{"compound": "cubic Gd2O3", "method": "revPBE", "lattice constant a [Å]": 10.923, "lab value": "a = 10.79 Å"}
{"compound": "zinc-blende AlP", "method": "revPBE+D3", "lattice constant a [Å]": 5.423, "lab value": "a = 5.47 Å (300 K)"}
{"compound": "beta-K3AlF6", "space_group": "I4/m, no. 87", "method": "HSE06 hybrid DFT", "lattice constant a [Å]": 13.409, "lattice constant c [Å]": 8.644}
{"compound": "C14 Laves phase NbFe2", "space_group": "P63/mmc", "method": "AM05", "lattice constant a [Å]": 4.699, "lattice constant c [Å]": 7.720, "lab value": "a = 4.82, c = 7.87 Å (MgZn2 type (C14))"}
{"compound": "AuCd-type MoPt", "method": "DFT (PBEsol)", "lattice constant a [Å]": 4.454, "lattice constant b [Å]": 2.718, "lattice constant c [Å]": 4.914, "lab value": "a = 4.475, b = 2.729, c = 4.914 Å (on the paper's own axes)"}
{"compound": "Al1 Cl3", "space_group": "C2/m, no. 12", "method": "MS2", "lattice constant a [Å]": 5.958, "lattice constant b [Å]": 10.318, "lattice constant c [Å]": 6.569, "cell angle β [degrees]": 106.90, "lab value": "a = 5.914, b = 10.234, c = 6.148 Å (diffraction structure refinement, on the paper's own axes)"}
{"compound": "Cd1 Mo1 O6 Te1", "space_group": "P-42_1m, no. 113", "method": "DFT-LDA", "lattice constant a [Å]": 5.201, "lattice constant c [Å]": 8.754, "lab value": "a = 5.284, c = 9.059 Å (diffraction)"}
{"compound": "Ba3 P4 S16 Tb2", "space_group": "Pbcn, no. 60", "method": "r2SCAN0", "lattice constant a [Å]": 19.267, "lattice constant b [Å]": 10.345, "lattice constant c [Å]": 12.705, "lab value": "a = 19.113, b = 10.261, c = 12.616 Å (293 K, diffraction, on the paper's own axes)"}
{"compound": "olivine LiFePO4", "method": "optB88-vdW", "lattice constant a [Å]": 10.309, "lattice constant b [Å]": 6.010, "lattice constant c [Å]": 4.700, "lab value": "a = 10.316, b = 6.01, c = 4.699 Å (293 K, diffraction, on the paper's own axes)"}
{"compound": "D022 VAl3", "method": "BLYP", "lattice constant a [Å]": 3.799, "lattice constant c [Å]": 8.407, "lab value": "a = 3.78, c = 8.33 Å (D0_22)"}
{"compound": "F2 Pb1", "space_group": "Fm-3m, no. 225", "method": "HSE06 hybrid DFT", "lattice constant a [Å]": 5.952, "lab value": "a = 5.927 Å (β, fluorite type)"}
{"compound": "beryllonite (NaBePO4)", "space_group": "P2_1/c, no. 14", "method": "DFT (PBEsol)", "lattice constant a [Å]": 8.145, "lattice constant b [Å]": 7.819, "lattice constant c [Å]": 16.373, "cell angle β [degrees]": 119.76}
{"compound": "C1 O3 Rb2", "space_group": "P2_1/c, no. 14", "method": "PBE0", "lattice constant a [Å]": 5.903, "lattice constant b [Å]": 10.058, "lattice constant c [Å]": 7.620, "cell angle β [degrees]": 95.91}
{"compound": "B2 ScAg", "method": "SCAN", "lattice constant a [Å]": 3.393, "lab value": "a = 3.412 Å (experimental lattice constant quoted from earlier work)"}
{"compound": "S4 Tl3 V1", "space_group": "I-43m, no. 217", "method": "DFT (PBE)", "lattice constant a [Å]": 7.678, "lab value": "a = 7.497 Å (cubic)"}
{"compound": "Li2PbGeS4", "space_group": "I-42m", "method": "PBE+D3", "lattice constant a [Å]": 6.474, "lattice constant c [Å]": 7.732, "lab value": "a = 6.522, c = 7.76 Å (tetragonal, 173 K)"}
{"compound": "Fe3Al2Si4", "space_group": "Cmcm", "method": "DFT (PBEsol)", "lattice constant a [Å]": 3.628, "lattice constant b [Å]": 12.112, "lattice constant c [Å]": 9.980, "lab value": "a = 3.669, b = 12.385, c = 10.147 Å (293 K, diffraction, on the paper's own axes)"}
{"compound": "In1 Na1 Se2", "space_group": "R-3m, no. 166", "method": "revTPSS", "lattice constant a [Å]": 3.986, "lattice constant c [Å]": 21.046, "lab value": "a = 3.972, c = 20.89 Å (powder, X-ray diffraction)"}
{"compound": "BiTaO4", "space_group": "Pnna", "method": "optB88-vdW", "lattice constant a [Å]": 5.702, "lattice constant b [Å]": 11.833, "lattice constant c [Å]": 5.008, "lab value": "a = 5.638, b = 11.773, c = 4.961 Å (diffraction, on the paper's own axes)"}
{"compound": "L12 LuPt3", "method": "HSE06+D3", "lattice constant a [Å]": 3.987, "lab value": "a = 4.027 Å (X-ray powder diffraction)"}
{"compound": "c-Zr3N4", "method": "revPBE+D3", "lattice constant a [Å]": 6.697, "lab value": "a = 6.74 Å (cubic (c-Zr3N4))"}
{"compound": "S1 Se1 Zr1", "space_group": "P3m1, no. 156", "method": "r2SCAN meta-GGA", "lattice constant a [Å]": 3.750, "lattice constant c [Å]": 6.271}
{"compound": "melilite-type Sr2MgSi2O7", "method": "vdW-DF2", "lattice constant a [Å]": 8.148, "lattice constant c [Å]": 5.276, "lab value": "a = 8.01, c = 5.164 Å (powder X-ray diffraction)"}
{"compound": "As1 Na1 S2", "space_group": "P2_1/c, no. 14", "method": "r2SCAN meta-GGA", "lattice constant a [Å]": 5.861, "lattice constant b [Å]": 11.562, "lattice constant c [Å]": 5.614, "cell angle β [degrees]": 90.25}
{"compound": "hexagonal LaBr3", "space_group": "P6_3/m, no. 176", "method": "r2SCANh", "lattice constant a [Å]": 8.069, "lattice constant c [Å]": 4.508, "lab value": "a = 7.97, c = 4.51 Å (Y(OH)3 type)"}
{"compound": "Bi1 I1 Te1", "space_group": "P3m1, no. 156", "method": "SCAN", "lattice constant a [Å]": 4.377, "lattice constant c [Å]": 7.149, "lab value": "a = 4.339 Å"}
{"compound": "Ni1 S5 Ta2", "space_group": "Cmcm, no. 63", "method": "BLYP", "remark": "it relaxed far from the starting structure", "lattice constant a [Å]": 3.518, "lattice constant b [Å]": 24.753, "lattice constant c [Å]": 15.544, "lab value": "a = 3.415, b = 12.146, c = 15.097 Å (orthorhombic, earlier experimental structure determination, on the paper's own axes)"}
{"compound": "alpha-SnSe", "space_group": "Pnma", "method": "AM05", "lattice constant a [Å]": 11.446, "lattice constant b [Å]": 4.146, "lattice constant c [Å]": 4.428, "lab value": "a = 11.5, b = 4.15, c = 4.44 Å (orthorhombic GeS-type layered (gamma phase), ceramic, 300 K, Pnma setting, powder XRD, on the paper's own axes)"}
{"compound": "hcp Hf", "space_group": "P6_3/mmc, no. 194", "method": "HSE06 hybrid DFT", "lattice constant a [Å]": 3.220, "lattice constant c [Å]": 5.073, "lab value": "a = 3.195, c = 5.051 Å (α, hP2, 298 K)"}
{"compound": "chalcopyrite AgGaSe2", "method": "DFT (PBE)", "lattice constant a [Å]": 6.053, "lattice constant c [Å]": 11.252, "lab value": "a = 5.99 Å (powder X-ray diffraction)"}
{"compound": "Br9 Cs3 Sb2", "space_group": "P-3m1, no. 164", "method": "BLYP", "lattice constant a [Å]": 8.435, "lattice constant c [Å]": 10.268, "lab value": "a = 7.896, c = 9.699 Å (trigonal layered halide perovskite, synchrotron powder XRD)"}
{"compound": "magnetoplumbite (PbFe12O19)", "method": "B3LYP", "lattice constant a [Å]": 5.926, "lattice constant c [Å]": 23.299, "lab value": "a = 5.889, c = 23.07 Å"}